Compound & Symmetry & Case & Functional & Volume [Å³/atom] & measured \\
\hline
ZrHf7Si8 & Pmmm & at 4 GPa & r2SCAN & 16.9 & - \\
tetragonal SrSnO3 & - & - & PET-OMAD-S (machine-learned potential) & 13.2 & SrSnO3 (Pnma): volume 13.07 Å³/atom (diffraction) \\
TiGeO4 & Cmmm & - & PBE+U & 10.3 & - \\
InSbSe2Te & R3m & +1% biaxial strain in the (0001) plane & PBEsol+D3(BJ) & 25.9 & - \\